Computed values

Task: estimate the LDA result for SnSi3 in R3m (on the lattice of GeSi3).
Answer: density of states at the Fermi energy 0.074 states/eV per atom

Q: What does PET-MAD-S 1.6 (machine-learned potential) give for MgZnO2 in P-4m2 (-0.5% biaxial strain in the (001) plane)?
A: The strain energy is 0.176 meV per atom and the ⟨σ∥⟩ (tension positive) is -0.494 GPa.

Task: estimate the PBE result for Ti2N2O in Cmc21 (-3% uniaxial strain along [100]).
Answer: lattice parameter a 9.790 Å, unit-cell edge length b 6.148 Å, c-axis lattice parameter 5.520 Å, density 2.794 g cm⁻³, average nearest-neighbor distance ⟨dNN⟩ 1.851 Å and shortest bond length from N to its first coordination sphere 1.909 Å

Task: estimate the PBEsol result for rutile germanium dioxide (+0.5% biaxial strain in the (001) plane).
Answer: strain energy 0.440 meV per atom and ⟨σ∥⟩ (tension positive) 1.828 GPa

Task: estimate the PBEsol result for Ba2NF in P-3m1 (+4.5% biaxial strain in the (0001) plane, other dimensions held).
Answer: hole effective mass (harmonic mean over directions) 2.461 m0 and ⟨σ∥⟩ (tension positive) 5.126 GPa

Task: estimate the PBEsol result for Mn3GaN in Pm-3m (+0.8% biaxial strain in the (001) plane).
Answer: electronic DOS in a window of about ±0.2 eV centered on the Fermi energy 0.686 states/eV per atom, spin polarisation of the electronic states near the Fermi level -29.09 %, maximum local spin moment 1.022 μB, strain energy 2.269 meV per atom and ⟨σ∥⟩ (tension positive) 4.451 GPa
In the lab, unstrained Mn3GaN (cubic, Pm-3m) shows an ordered moment of 2.34 μB (for Mn, 4.2 K).

Task: estimate the r²SCAN result for CdSnO3 in C2/m (+2.4% uniaxial strain along [010]).
Answer: V/N 14 A^3/atom

Task: estimate the LDA result for Cd3Zn2O5 in I4/mmm.
Answer: heat of formation -1.3 eV per atom

Task: estimate the optB88-vdW result for Bi2S3 (bismuth sulfide) in R-3m (+0.75% biaxial strain in the (0001) plane) (remark: without LO-TO splitting).
Answer: top zone-centre optical mode 249 1/cm

Task: estimate the PBEsol result for LaTiAl4 in P6/mmm (+3% uniaxial strain along [11-20]) (remark: without LO-TO splitting).
Answer: top zone-centre optical mode 367 1/cm

Task: estimate the r²SCAN result for Au (gold) in I4/mmm.
Answer: V/N 18 A^3/atom
Experimentally, Au (Fm-3m) has a volume of 16.96 Å³/atom (diffraction).

Task: estimate the PBE result for Li3Ag in I4/mmm.
Answer: bulk modulus K 26 GPa

Q: What does GW (G₀W₀@LDA) give for zinc-blende gallium nitride in F-43m (+1.5% uniaxial strain along [111])?
A: The computed energy band gap is 2.6 eV.
Measurements on unstrained GaN (cubic, F-43m) find a band gap of 3.3 eV.

Task: estimate the PBEsol result for ordered Zr0.5Ti0.5Se2 in P-4m2 (at 2 GPa).
Answer: V/N 21 A^3/atom
As measured, Zr0.5Ti0.5Se2 (P2/m) at ambient pressure has a volume of 23.13 Å³/atom (diffraction).

Q: What does PET-OMat-S (machine-learned potential) give for Ba2SrTi3O9 in P4/mmm (-3% uniaxial strain along [100])?
A: The V/N is 13 A^3/atom.

Q: What does r²SCAN give for Mg2Cd6S3Se5 in Cm?
A: The electron effective mass m* is 0.15 m0.

Task: estimate the HSE06 result for ordered Hg0.5Zn0.5Te in P63mc.
Answer: computed minimum vertical band gap 0.597 eV

Task: estimate the AM05 result for cubic perovskite calcium titanate.
Answer: computed minimum vertical band gap 2.259 eV
Experimentally, CaTiO3 (orthorhombic perovskite, Pnma) has a smallest direct gap of 3.5 eV (Gamma-Gamma, approximate).

Q: What does LDA give for Ga2AlN3 in P3m1 (P3m1 order with 33% unlike pairs)?
A: The V/N is 11 A^3/atom.

Q: What does PW91 give for rock-salt hafnium carbide?
A: The V/N is 13 A^3/atom.

Q: What does r2SCAN+rVV10 give for IrPdNi2Si4 in Pm?
A: The electronic DOS in a window of about ±0.2 eV centered on the Fermi energy is 0.240 states/eV per atom.

Q: What does PBEsol give for ordered Sr0.5Ca0.5O in P4/mmm?
A: The bulk modulus K is 103 GPa.

Q: What does PET-OMAD-S (machine-learned potential) give for TaW2 in I4/mmm?
A: The bulk modulus K is 251 GPa.

Q: What does PET-OMAD-S+D3(BJ) (machine-learned potential) give for wurtzite magnesium telluride?
A: The lowest ω_opt(Γ) (< 0 if imaginary) is 26.26 1/cm.

Q: What does PET-OMat-S (machine-learned potential) give for Ta3Li in Pm-3n?
A: The V/N is 17 A^3/atom.

Task: estimate the PET-OMat-S (machine-learned potential) result for NaSbTe2 in P4/mmm.
Answer: V/N 31 A^3/atom

Task: estimate the PBEsol result for Mg3CTe in Pm-3m (+1.6% biaxial strain in the (001) plane, other dimensions held).
Answer: lowest ω_opt(Γ) (< 0 if imaginary) 106.8 1/cm

Task: estimate the PBEsol result for ScTe (scandium monotelluride) in P63/mmc (+1.5% uniaxial strain along [11-20]).
Answer: V/N 25 A^3/atom
Experiment gives unstrained ScTe (P63/mmc) a volume of 24.71 Å³/atom (293 K, diffraction).

Task: estimate the PBEsol result for KSbS2 in C2/c.
Answer: hole effective mass (harmonic mean over directions) 0.808 m0

Q: What does PET-OMAD-S (machine-learned potential) give for 2H-aluminum phosphide (+2% uniaxial strain along [1-100], other dimensions held) (remark: without LO-TO splitting)?
A: The top zone-centre optical mode is 422 1/cm.

Q: What does PBE give for rhombohedral aluminum carbide (+1% uniaxial strain along [0001])?
A: The lattice parameter a is 3.352 Å, the c-axis lattice parameter is 25.38 Å, the density is 2.904 g cm⁻³, the average nearest-neighbor distance ⟨dNN⟩ is 1.984 Å, the shortest bond length from C to its first coordination sphere is 1.943 Å and the d_max from C to its first coordination shell is 2.208 Å.
Experimentally, unstrained Al4C3 (R-3m) has a density of 2.99 g/cm³ (theoretical density). Experimentally, unstrained Al4C3 (rhombohedral, R-3m) has a = 3.325, c = 24.94 Å.

Task: estimate the r²SCAN result for CuO (cupric oxide) in P42/mmc.
Answer: electronic DOS in a window of about ±0.2 eV centered on the Fermi energy 0.540 states/eV per atom and mean carrier speed at the Fermi energy 3.056 10⁵ m/s